First-principles data

compound	symmetry	case	functional	remark	result	expt.
Ga5Al3S8	P3m1	-	PBE0@PBE	-	calculated smallest direct gap 3.605 eV	-
orthorhombic TiRuO₄	#31	uniaxially strained by -1.5% along [001]	MACE-MPA-0 (machine-learned potential)	-	volume 10.9 Å³ per atom	-
tetragonal TlAlAs₂	#123	-	DFT-PBEsol	-	volume 21.4 Å³ per atom	-
orthorhombic CdZnP₄	#22	-	DFT-HSE06	-	calculated smallest direct gap 2.396 eV	-
monoclinic GeSi₃O₈	#12	biaxially strained by -3% in the (100) plane	DFT-PBE	-	hole mass (harmonic mean over directions) 1.520 m_e; mean in-plane stress, positive in tension -15.94 GPa	-
rhombohedral Al₂PSb	#160	-	DFT-PBE	-	lowest optical phonon at the zone centre (negative if imaginary) 74.76 cm⁻¹	-
orthorhombic Pd₂GeSi	#26	uniaxially strained by -2% along [001]	DFT-PBEsol	-	lattice constant a 3.558 Å; lattice constant b 6.161 Å; lattice constant c 5.508 Å; density 8.626 g/cm³; mean distance to the nearest neighbour 2.441 Å; shortest distance from Pd to its first shell of neighbours 2.406 Å	-
trigonal Pb₂CdS₃	#164	-	DFT-PBE	-	formation energy -0.52 eV per atom	-
calcite-type ScBO₃	-	[0001], [11̄00] shear strain component = +1.2%	HSEsol	-	calculated band gap 6.29 eV	-
HfSnSe2Te2	-	sheet	DFT-r2SCAN	-	density of states within about 0.2 eV of the Fermi level 0.243 states/eV per atom	-
α-Si3N4	P31c	-	DFT-PBEsol	-	formation energy -1.26 eV per atom	formation enthalpy = -828.9 kJ/mol (α)
orthorhombic TeMoSe₆	#25	-	PET-MAD-S 1.6 (machine-learned potential)	without LO-TO splitting	highest zone-center phonon frequency 402 cm⁻¹	-
FePd3	Pmmm	-	EAM (force field)	-	volume 14.0 Å³ per atom	-
cubic PdS₂	#205	fixed PdSe₂ cell	DFT-PBEsol	-	mean distance to the nearest neighbour 2.252 Å; mean distance from the S site to its 4 nearest neighbours 2.481 Å	-
trigonal Ga₃AlN₄	#156	-	GFN1-xTB (tight binding)	-	volume 12.8 Å³ per atom	-
rhombohedral Fe₅Co₄Ni	#166	-	DFT-PBEsol	doubtful: the average over energy may be far from the value at the Fermi level itself, and can even change the other way	density of states within about 0.2 eV of the Fermi level 1.020 states/eV per atom; spin polarisation near the Fermi level -71.35 %	-
tetragonal Re₂FeB₂	#127	-	SevenNet-0 (machine-learned potential)	doubtful: it relaxed to a cell whose proportions differ from the given one's by over 8%	shear modulus (Hill average) 88.09 GPa; Young's modulus (Hill average) 250.8 GPa; elastic constant C11 670.4 GPa; elastic constant C12 445.0 GPa; elastic constant C13 487.8 GPa; elastic constant C33 750.2 GPa	-
orthorhombic In₃AlN₂As₂	#35	-	SCAN	-	calculated band gap 0.00 eV	-
trigonal TaNbWC₃	#156	-	DFT-PBEsol	doubtful: the k-mesh, or the interpolation on it, may be too coarse	density of states within about 0.2 eV of the Fermi level 0.394 states/eV per atom	-
Au2Cu2SnSb	I4mm	-	DFT-PBEsol	-	density of states within about 0.2 eV of the Fermi level 0.313 states/eV per atom; Drude plasma energy (mean over directions) 6.415 eV; Drude plasma energy (in the basal plane) 7.265 eV; Drude plasma energy (along c) 4.229 eV; resistivity times mean free path, ρλ (mean over directions) 11.98 10⁻¹⁶ Ω m²; resistivity times mean free path, ρλ (in the basal plane) 9.908 10⁻¹⁶ Ω m²	-
tetragonal K₃TaO₈	#121	biaxially strained by +1.5% in the (001) plane	DFT-r2SCAN	-	volume 15.3 Å³ per atom	-
antifluorite K₂PtCl₆	-	-	DFT-PBEsol	-	calculated band gap 1.70 eV	-
monoclinic Zn₂SnGeN₄	#7	-	PET-OMat-S (machine-learned potential)	-	formation energy -0.11 eV per atom	-
trigonal MgCdSe₂	#156	-	vdW-DF-C09	without LO-TO splitting	highest zone-center phonon frequency 285 cm⁻¹	-
MgCdSn2O6	R3	-	SevenNet-0+D3(BJ) (machine-learned potential)	without LO-TO splitting	highest zone-center phonon frequency 602 cm⁻¹	-
rhombohedral BaCo₂SbAsO₈	#146	-	DFT-PBE	doubtful	lattice constant c 25.17 Å	-
trigonal HfTi₄S₃Se₇	#156	biaxially strained by +2.4% in the (0001) plane	PBE+D3(BJ)	-	volume 21.2 Å³ per atom	-
WP2	C2/m	+3% uniaxial strain along [001]	PET-OMAD-S (machine-learned potential)	-	volume 14.6 Å³ per atom	unstrained WP2 (C2/m): volume = 14.60 Å³/atom (diffraction)
tetragonal SrCaMn₂O₆	#123	-	DFT-PBEsol	not the ground state	largest spin moment on one atom 2.583 μB	-
tetragonal WCoGe₂Si₂	#123	-	DFT (LDA)	-	density of states within about 0.2 eV of the Fermi level 0.336 states/eV per atom	-
PbSnAs2	R3m	-0.8% biaxial strain in the (0001) plane	PBE+D3(BJ)	-	volume 33.3 Å³ per atom	-
InSbS₃	-	sheet, fixed BiSbS₃ cell	AM05	-	ionization potential 6.00 eV	-